Computed values

Pa2GeS [P4/mmm] was studied in DFT (r2SCAN), where its bulk modulus equals 123 GPa.
Within DFT (r2SCAN), TiVN2 [P63/mmc] is found to have a density of 5.77 g/cm³, an energy above competing phases of 125 meV/atom, a cohesive energy of 6.26 eV/atom and a states at Fermi level of 0.65 per eV per atom.
Rb2(NH2)Cl [P21/m, no. 11] was studied in r2SCAN+rVV10, where its formation energy equals -1.05 eV/atom.
Within r2SCAN+U, CaNiIn2O5 [C2/m, no. 12] is found to have a density of 6.33 g/cm³ and an energy above competing phases of 30 meV/atom.
YCuSi [P-6m2, no. 187] (no spin) was studied in DFT (r2SCAN), where its volume equals 18.8 Å³/atom. Measurements on YCuSi (P63/mmc) find a volume of 18.49 Å³/atom (diffraction).
HfSi2N4 [C2/c, no. 15] was studied in DFT (r2SCAN), where its volume equals 10.8 Å³/atom.
CaSnP2 [I-42d, no. 122] was studied in hybrid DFT (HSE06), where its calculated least direct gap equals 2.04 eV.
Within DFT (r2SCAN), SrCrSnAs2 [Pbcm] is found to have a volume of 23.8 Å³/atom.
Within r2SCAN+U, CoRh3O6 [C2, no. 5] is found to have a density of 7.38 g/cm³, an energy above competing phases of 46 meV/atom and a states at Fermi level of 0.37 per eV per atom.
Within DFT (r2SCAN), HfZr3N3 [Pm-3m, no. 221] is found to have a density of 8.61 g/cm³, an energy above competing phases of 97 meV/atom, a cohesive energy of 7.02 eV/atom and a states at Fermi level of 0.65 per eV per atom.
Within DFT (r2SCAN), CaTh2Sc [Fm-3m] is found to have a volume of 31.4 Å³/atom.
Ni2TiS4 [P4122, no. 91] was studied in a learned potential, on a structure that the potential relaxed and DFT didn't, where its volume by a learned potential, on a structure that it relaxed and DFT didn't equals 16.16 Å³ per atom, its formation energy by a learned potential, on a structure that it relaxed and DFT didn't equals -0.825 eV per atom and its energy above rivals by a learned potential, on a structure that it relaxed and DFT didn't equals 48 meV per atom.